DFT results

HSE06 run on Sr2RuAlO6 [Fm-3m], +1.5% biaxial strain in the (001) plane (remark: not the ground state) finished: largest spin moment on one atom = 1.779 μB, energy relative to the unstrained cell = 5.166 meV/atom, mean in-plane stress, positive in tension = 4.729 GPa
PBEsol run on Ga1 O4 Sc1 Zn1 [Imma] finished: calculated band gap = 2.69 eV
r²SCAN run on ordered MgTe₀.₂₅Se₀.₇₅ [P4̄3m] finished: density = 3.431 g/cm³, mean distance to the nearest neighbour = 2.611 Å, lattice constant a = 6.068 Å, mean distance from Te to its 4 nearest neighbours = 2.739 Å, mean distance from Se to its 4 nearest neighbours = 2.593 Å
vdW-DF-cx run on Cl5 Cr1 K2 O1 [Cm] (remark: doubtful) finished: mean electron mass = 8.49 m_e
DD-r²SCANH run on S1 Te1 Tl1 [P1] finished: calculated smallest direct gap = 1.619 eV
r²SCAN+D4 run on ordered Ba₀.₅Sr₀.₅AgGa₃ [Amm2] finished: volume = 21.8 Å³/atom
HSE06 run on Al3 Au5 Co1 Zr3 [Imm2] finished: calculated band gap = 0.00 eV
HSE06+D3 run on SbF₃ (antimony(III) fluoride) [Ama2], under an applied pressure of 2 GPa (remark: without LO-TO splitting) finished: top optical phonon = 585 cm-1
PBEsol run on Al1 Bi4 Ga6 P3 [R3m] finished: energy of formation = -0.02 eV/atom
PBEsol run on Ca2 P1 Pt1 [Amm2] finished: phonon-limited resistivity at 300 K = 66.4 μΩ cm
r²SCAN run on MgZnO2 [R3m], -1.5% uniaxial strain along [11-20] finished: energy relative to the unstrained cell = 1.116 meV/atom, uniaxial stress, positive in tension = -2.005 GPa
PBEsol run on Bi1 La2 O2 P1 Pd2 [P4mm] finished: volume = 19.1 Å³/atom
r²SCAN run on Al1 C1 Ga1 La1 Mn2 [P4mm] (remark: doubtful: the reference from which the result counts may be unsound) finished: energy of mixing from LaMn2Al2C and LaMn2Ga2C in the P4/mmm structure = -20.42 meV/atom
MS0 run on ordered In₀.₂₅Al₀.₇₅P₀.₂₅Sb₀.₇₅ [R3m] finished: energy of formation = -0.27 eV/atom
PET-MAD-S 1.6 (machine-learned potential) run on Ag2 Hf1 Mg1 Te4 [I4̄2m] finished: volume = 33.4 Å³/atom
LDA run on Ge1 Ir1 Ti1 [P6₃/mmc] finished: volume = 14.4 Å³/atom
r²SCAN run on full-Heusler Ba₂AuSb finished: energy of formation = -1.12 eV/atom
LDA run on CaGa2O4 [Fd-3m] finished: lowest optical phonon at the zone centre (negative if imaginary) = 140.4 cm⁻¹, mean electronic relative permittivity = 3.905, long-wavelength refractive index (mean over directions) = 1.976, birefringence (extraordinary less ordinary index) = 0.000; vs experiment: CaGa2O4 (phase not stated): refractive index 1.751 (at 589 nm, least principal value)
PET-OMAD-S (machine-learned potential) run on Ag1 Cu2 Sr2 [Immm] finished: lowest optical phonon at the zone centre (negative if imaginary) = 80.44 cm⁻¹
optPBE-vdW run on ordered Cd₀.₅Zn₀.₅GeBi₂ [I4̄] finished: energy of formation = 0.14 eV/atom
PBEsol run on Cd1 Cl1 Tl1 [P4/nmm] finished: volume = 27.8 Å³/atom
PET-MAD-S 1.6 (machine-learned potential) run on β-beryllia, uniaxially strained by +0.5% along [001] finished: energy relative to the unstrained cell = 0.217 meV/atom, uniaxial stress, positive in tension = 2.030 GPa
r²SCAN+rVV10 run on Al3B2As5 [Imm2] finished: energy of formation = -0.25 eV/atom
r²SCAN-L run on B6 Ta1 Ti2 [P6/mmm] finished: density of states within about 0.2 eV of the Fermi level = 0.227 states/eV per atom
r²SCAN run on Ir1 V1 [Pm3̄m] finished: density = 14.33 g/cm³, mean distance to the nearest neighbour = 2.635 Å, lattice constant a = 3.043 Å, mean distance from the Ir site to its 8 nearest neighbours = 2.635 Å
LDA run on Mn1 O4 Pt1 [P1̄] finished: net moment = 0.00 μB/atom
DD-r²SCANH run on ordered Sc₀.₅In₀.₂₅Ga₀.₂₅N [R3m], uniaxially strained by +2.4% along [0001] finished: calculated band gap = 1.91 eV
LDA run on RaSnO3 [Pm-3m] (remark: doubtful: the k-mesh, or the interpolation on it, may be too coarse) finished: mean electronic relative permittivity = 5.485
r²SCAN run on ordered Mg₀.₂Cd₀.₄Zn₀.₄Se [I4̄m2] (remark: without LO-TO splitting) finished: top optical phonon = 321 cm-1
rev-vdW-DF2 run on CdI2-type hafnium disulphide, uniaxially strained by +1.2% along [11̄00] finished: volume = 22.1 Å³/atom
PBEsol run on Sc1 Zn1 Zr1 [P4/nmm] (remark: without LO-TO splitting) finished: top optical phonon = 216 cm-1
AM05 run on GeS₂ (germanium(IV) sulfide) [P4₁2₁2] finished: volume = 24.2 Å³/atom; vs experiment: GeS2 (I-42d): volume 22.88 Å³/atom (diffraction)